Computed values

formula & symmetry & functional & mean atomic volume [A^3/atom] & expt. \\
\hline
SiP$_2$ (silicon diphosphide) & Pmc2$_1$ & r²SCAN+rVV10 & 21 & SiP2 (Pa-3): volume = 15.28 Å³/atom (diffraction) \\